Experimentally, CaAl2Si2O7(OH)2·H2O (Cmcm) has a volume of 8.89 Å³/atom (296 K, diffraction). lawsonite (CaAl2Si2O7(OH)2·H2O) (Cmcm, orthorhombic) was studied in DFT-PBEsol, where its volume per atom equals 9 Å³/atom.
In the lab, BeH2 (amorphous) shows a formation enthalpy of -19 kJ/mol. alpha-BeH2 (Ibam) was studied in rev-vdW-DF2, where its ΔHf equals -0.1 eV atom⁻¹.
Experimentally, MgWO4 (P2/c) has a formation enthalpy of -345.2 kcal/mol (298 K). Within RPA, wolframite-type MgWO4 (r2SCAN-optimized structure) is found to have a ΔHf of -2.6 eV atom⁻¹.
In the lab, Fe3Pt (Pm-3m) shows a saturation moment per atom of 2.2 μB (Cu3Au (L1_2) type, ordered, extrapolated to 0 K, magnetization). L12 Fe3Pt was studied in vdW-DF2, where its magnetization M equals 2.1 μB per atom.
In the lab, Ru2MnGa (Fm-3m) shows a = 5.992 Å (L21, 298 K). Within BLYP, L21 Ru2MnGa is found to have a cell parameter a of 6.080 Å.
In experiments on Tl6SI4 (P4/mnc), the volume is 36.69 Å³/atom (293 K, diffraction). Tl6SI4 (P4/mnc) was studied in optB88-vdW, where its volume per atom equals 38 Å³/atom.
Within G0W0@r²SCAN, CsSbS2 (P21/c) (on the r2SCAN+rVV10 structure) is found to have a theoretical direct gap Eg^dir of 3.29 eV.
tetragonal Nb5Ge3 was studied in MS2, where its magnetization M equals 0.0 μB per atom.